Computed values

According to PET-OMAD-S (machine-learned potential), Cl5 Mg4 P1 [P-62m] has a frequency of the lowest Γ-point optical mode (negative values denote imaginary frequencies) of 63.67 cm^-1. At the DFT (PBEsol) level, Li2TiTa [Pmm2] shows a near-Fermi-level density of states (DOS, window half-width ≈ 0.2 eV) of 0.683 states/eV per atom and a mean magnitude of the group velocity on the Fermi surface of 4.108 10⁵ m/s. At the PET-OMat-S (machine-learned potential) level, Au1 C2 Sc1 [P4/nmm] shows a frequency of the lowest Γ-point optical mode (negative values denote imaginary frequencies) of -223.4 cm^-1. At the DFT (LDA) level, boron nitride [Fmm2] (uniaxial strain ε = -2% along [010]) shows a V/N of 8.6 Å3/atom. Measurements on unstrained BN (F-43m) find a volume of 5.91 Å³/atom (diffraction). According to DFT (LDA), ordered Mg0.5Cd0.5Te [P3m1] ([1-100]–[0001] shear strain: +1.5%) has a hole eff. mass (directional harmonic avg.) of 0.262 m0, a strain-induced change in total energy of 0.247 meV/atom and a τ of 0.170 GPa. At the DFT (PBEsol) level, C2 Hf1 Mo1 [P4/mmm] (remark: without LO-TO splitting) shows an ω_max(Γ) of 686 cm^-1. According to DFT (PBE), wurtzite lithium fluoride (remark: without LO-TO splitting) has an ω_max(Γ) of 526 cm^-1. Experiment gives LiF (Fm-3m) a highest zone-centre phonon of 305.2 cm⁻¹. According to HSE06@PBE, 2H-silicon carbide [P63mc] (uniaxial strain ε = -3% along [1-100]) has a calculated band-gap energy of 2.92 eV. When unstrained SiC (2H, P63mc) is measured, the band gap is 3.3 eV (298 K, indirect, approximate). At the PBE+D3(BJ) level, CdPbO2 [P21/m] shows a V/N of 19.1 Å3/atom. At the DFT (PBE) level, Mo1 Ta1 [Cmmm] (biaxially strained by +1.5% in the (100) plane) shows a near-Fermi-level density of states (DOS, window half-width ≈ 0.2 eV) of 0.748 states/eV per atom, a mean magnitude of the group velocity on the Fermi surface of 6.364 10⁵ m/s, a strain-induced change in total energy of 8.744 meV/atom and an average in-plane stress (tensile positive) of 5.374 GPa. At the PBE+D3(BJ) level, In3 Sn2 [Fmmm] (biaxially strained by +2.4% in the (001) plane) shows a near-Fermi-level density of states (DOS, window half-width ≈ 0.2 eV) of 0.506 states/eV per atom. At the DFT (r2SCAN) level, cubic cesium germanium tribromide [Pm-3m] shows a hole eff. mass (directional harmonic avg.) of 0.061 m0. At the DFT (PBEsol) level, ordered Cd0.5Hg0.5S [P3m1] shows a cell parameter a of 4.150 Å, a unit-cell edge length c of 6.750 Å, a calculated density of 6.220 g/cc, a mean distance to the closest neighbouring atom of 2.534 Å, a minimum first-shell distance around Hg of 2.544 Å and a distance from mercury to the furthest atom in its first coordination sphere of 2.552 Å. At the DFT (LDA) level, ordered Ga0.5Al0.5Sb [P3m1] (biaxially strained by -4.5% in the (11-20) plane) (remark: without LO-TO splitting) shows an ω_max(Γ) of 351 cm^-1. According to DFT (r2SCAN), a sheet of antimony oxybromide (in the VOBr lattice) has an electron affinity (EA) of 5.24 eV. According to DFT (PBEsol), Co2 Ni1 Pt1 [C2/m] (biaxially strained by +2.4% in the (001) plane) has a near-Fermi-level density of states (DOS, window half-width ≈ 0.2 eV) of 1.151 states/eV per atom, a mean magnitude of the group velocity on the Fermi surface of 2.898 10⁵ m/s, a spin polarization ratio near the Fermi energy of -68.07 %, a max. atomic spin moment ms of 1.785 Bohr magnetons and an average in-plane stress (tensile positive) of 7.711 GPa. According to Stillinger-Weber (force field), Cd2STe [Cm] (+1% biaxial strain in the (010) plane) has a V/N of 29.5 Å3/atom. At the DFT (r2SCAN) level, a sheet of ordered GeS0.5Se1.5 shows a near-Fermi-level density of states (DOS, window half-width ≈ 0.2 eV) of 0.116 states/eV per atom. According to rev-vdW-DF2, Al4 Se3 [R-3m] has a near-Fermi-level density of states (DOS, window half-width ≈ 0.2 eV) of 0.366 states/eV per atom. At the SevenNet-0 (machine-learned potential) level, L12 Ni3Ge [Pm-3m] shows a V/N of 11.3 Å3/atom. According to WC, Ge4 Ni3 Pt1 [Pmc21] (uniaxial strain ε = +3% along [100]) (remark: doubtful) has a strain-induced change in total energy of 3.050 meV/atom. At the PET-OMat-S (machine-learned potential) level, IrCuAl [F-43m] shows a G_Hill of 3.16 GPa, a Hill-averaged Young's modulus of 9.42 GPa, an elastic stiffness constant C11 of 161.5 GPa, an elastic stiffness constant C12 of 158.3 GPa, an elastic stiffness constant C44 of 5.02 GPa and a ν (Hill average) of 0.490. At the DFT (PBEsol) level, Al2 B1 P3 [P3m1] shows a hole eff. mass (directional harmonic avg.) of 0.410 m0. According to DFT (r2SCAN), Ga1 Li3 Pb1 Te4 [P-43m] has a V/N of 31.1 Å3/atom.